DFT results

crystal	symmetry	case	theory	remark	result	observed
ordered Cd$_{0.2}$Zn$_{0.8}$Te	P3m1	neutral vacant zinc site (VZn), Zn-rich	r2SCAN meta-GGA	-	defect formation enthalpy ΔH$_{f}$ 2.15 eV	-
PbSb$_{4}$Te$_{7}$	P-3m1	-	HSE06 hybrid DFT	-	computed smallest direct gap 0.35 eV; bandgap calculated with spin–orbit coupling (SOC) 0.15 eV	-
Al$_{3}$Cu$_{2}$Sr	P6/mmm	-	r2SCAN+rVV10	-	ρ 4.61 g cm⁻³; energy relative to competing phases 19 meV per atom; crystal binding energy relative to isolated atoms 3.89 eV/atom; electronic DOS g(E$_{F}$) 0.26 per eV per atom	-
MoN$_{3}$Y	C2/c	-	HSE06 hybrid DFT	-	total magnetic moment per atom 0.00 μ_B/atom	-
ordered Hg$_{0.25}$Zn$_{0.75}$Te(110) slab	Pmn2$_{1}$	-	r2SCAN meta-GGA	-	surface energy per unit area 0.22 J/m²	-
pyrochlore La2Hf2O7	Fd-3m	-	r2SCAN meta-GGA	-	clamped-ion permittivity ε$_{∞}$ computed with the r2SCAN functional 4.31	-
HgIn$_{2}$Se$_{3}$	Pmma	-	r2SCAN+rVV10	-	E$_{form}$ -0.41 eV/atom	-
AgBiMo$_{2}$O$_{8}$	C2/m	-	HSE06 hybrid DFT	-	computed energy band gap 3.10 eV	-
CdIr$_{2}$O$_{6}$	P-31m	-	r2SCAN meta-GGA	-	ρ 8.90 g cm⁻³; energy relative to competing phases 63 meV per atom; crystal binding energy relative to isolated atoms 4.49 eV/atom	-
LiNbO3-type MgO$_{3}$Sn	-	face: (1 1 0)	a search for surface states (r2SCAN)	-	computed combined extension of occupied and unoccupied surface states into the gap 1.40 eV; computed energy by which filled surface states extend into the bandgap 1.25 eV; computed band gap narrowing due to unoccupied surface states 0.15 eV	-
BBeW$_{2}$	Amm2	-	r2SCAN meta-GGA	-	rigidity modulus 219 GPa; elastic modulus 533 GPa	-
CaPbAl4O8	P21	-	r2SCAN meta-GGA	-	E$_{form}$ -3.00 eV/atom	-
Ni$_{4}$NpPt(111) slab	F-43m	-	r2SCAN meta-GGA	on the Np side of (111), O next to Np, H to Ni	adsorption energy ΔE$_{ads}$ of H$_{2}$O dissociated into neighboring fragments, calculated with r2SCAN -1.76 eV	-
Ag2ZnSnTe4	I-4	-	the study of doping limits (r2SCAN+rVV10, against HSE06's band edges)	-	CBM energy minus n-type Fermi-level pinning energy 0.29 eV; p-type dopability limit above the valence band edge -0.04 eV	-
HgMg$_{15}$S$_{8}$Te$_{8}$(011) slab	C2	-	r2SCAN meta-GGA	-	surface energy per unit area 0.46 J/m²	-
As$_{2}$BCs$_{3}$	C2/c	-	r2SCAN meta-GGA	-	E$_{form}$ -0.22 eV/atom	-
Ba$_{3}$O$_{7}$Zr$_{2}$	I4/mmm	nickel interstitial (Ni$_{i}$)	r2SCAN meta-GGA	-	E$_{bind}$ (single Ni interstitial) -3.20 eV; lattice volume expansion due to a single nickel interstitial 9.4 Å³; total magnetic moment of the cell with one extra Ni atom relative to the pristine cell 0.00 Bohr magnetons	-
TiV3C	Pnma	interstitial S	r2SCAN meta-GGA	in a cell of 40 atoms, with one C atom pushed out of its site	E$_{bind}$ (single S interstitial) 2.34 eV; lattice volume expansion due to a single sulfur interstitial 12.4 Å³	-
BiCaSc	P4/nmm	-	r2SCAN+rVV10	-	E$_{form}$ -0.80 eV/atom	-
SrCaMgP2	Cmc21	(010) surface	r2SCAN meta-GGA	-	surface energy per unit area 0.94 J/m²	-
CaSmGa	Pnma	(210) surface	r2SCAN meta-GGA	on (210), with the saddle 0.35 eV below the gas	activation barrier E$_{a}$ for dissociative adsorption of NH$_{3}$(g) calculated with the r2SCAN functional 0.00 eV	-
Pb2BiAsTe2	C2/c	(131) surface	r2SCAN+rVV10	-	surface energy per unit area 0.38 J/m²	-
AlN$_{2}$Y$_{3}$(10-10) slab	P6$_{3}$/mmc	-	the study of a molecule's splitting in DFT (r2SCAN, on a path from the gas that only a learned potential relaxed)	on (10−10)	activation barrier E$_{a}$ for dissociative adsorption of H$_{2}$(g) calculated with the r2SCAN functional 0 eV	-
chalcopyrite CuInTe$_{2}$	-	spin-paired calculation	r2SCAN+rVV10	-	average volume per atom 29.8 Å^3/atom	CuInTe2 (I-42d): volume = 29.33 Å³/atom (diffraction)
Heusler Ni$_{2}$ScSn	Fm-3m	-	r2SCAN+rVV10	-	ρ 7.88 g cm⁻³; energy relative to competing phases -2 meV per atom; crystal binding energy relative to isolated atoms 4.93 eV/atom; electronic DOS g(E$_{F}$) 0.56 per eV per atom	-
Ca$_{2}$O$_{4}$Zr	Pbam	-	HSE06 hybrid DFT	-	average volume per atom 13.2 Å^3/atom	-
B20 GeRu	P2$_{1}$3	-	r2SCANh	-	E$_{form}$ -0.36 eV/atom	-
Ca$_{4}$Cu$_{3}$Pd	Pmm2	-	r2SCAN meta-GGA	-	E$_{form}$ -0.27 eV/atom	-
ordered Mg$_{0.5}$Hg$_{0.5}$	Pm-3m	-	r2SCAN meta-GGA	-	mean energy for a set of vacant lattice sites 0.34 eV	-
Cu$_{2}$Hf	I4/mmm	-	r2SCAN meta-GGA	-	bulk modulus K 149 GPa	-
Ag8CuCd3Sn4Se12S4	Cm	-	r2SCAN+rVV10	-	average volume per atom 25.9 Å^3/atom	-
BaPd6Ga4	P-6m2	(11-21) surface	r2SCAN meta-GGA	-	surface energy per unit area 1.11 J/m²	-